Crystal	Symmetry	System	experimental value	Theory	Theoretical smallest direct gap [eV]
Ge2BiSbTe5	R3m	-0.5% biaxial strain in the (0001) plane	-	r²SCAN+rVV10	0.313
alpha-germanium telluride	-	ε_biax = -0.8% in the (11-20) plane	-	HSE03	0.620
rhombohedral Ba1 O6 Sr1 Zr2	R3m, rhombohedral	-	-	revPBE	3.383
wurtzite magnesium telluride	P63mc, hexagonal	-	band gap 3.49 eV (β, wurtzite, direct)	GW (G0W0@PBE)	3.610
rhombohedral CdSnO3 (cadmium metastannate)	R32, rhombohedral	[1-100] axis strained uniaxially by +1.5%	unstrained CdSnO3 (Pnma): optical gap 3.0 eV (at an unstated temperature)	HSE06@PBE	2.092
InGaP2	P3m1	+4.5% biaxial strain in the (0001) plane	unstrained Ga0.5In0.5P (alloy, F-43m): band gap 1.98 eV	HSE06@PBE	0.804
rhombohedral Cd2 Mg3 Se3 Te2	R3m, rhombohedral	-	-	DFT-PBEsol	0.520
monoclinic As2 Cl8 S2 Zn3	C2/m, monoclinic	2 GPa	-	HSE06@PBE	3.602
trigonal Al1 In5 N6	P3m1, trigonal	-	-	HSE06+D3(BJ)	0.771
monoclinic Ga3 In1 O6	Cm, monoclinic	[010] axis strained uniaxially by +0.75%	In0.5Ga1.5O3 (alloy, monoclinic beta-Ga2O3 type (dominant), C2/m): band gap 4.55 eV (film)	HSE06@PBE	3.273
trigonal S1 Se2 Te1 Zn4	P3m1, trigonal	under biaxial strain of +2.4% in the (0001) plane, other dimensions fixed	-	DFT-PBE	0.276
Bi2O2Se	I4/mmm	+4.5% uniaxial strain along [001]	-	HSE06@PBE	2.331